First-principles data

| Compound | Symmetry | Case | Theory | Remark | Calculated minimum direct band gap [eV] | observed |
|---|---|---|---|---|---|---|
| ScVO4 | Cmcm | on the lattice of AlVO4 | TM | - | 2.968 | unstrained ScVO4 (I41/amd): optical gap 3.49 eV (77 K, lowest band of the luminescence excitation spectrum) |
| PbMg<sub>4</sub>SiO<sub>8</sub> | #156 | - | TASK | - | 3.068 | - |
| TeSe<sub>2</sub> | #5 | -3% uniaxial strain parallel to [010] | rVV10 | doubtful: it relaxed to a cell whose proportions differ from the given one's by over 8% | 0.325 | - |
| Zn<sub>3</sub>MgSe<sub>2</sub>Te<sub>2</sub> | #156 | under an applied pressure of 8 GPa | PBEsol | - | 0.895 | - |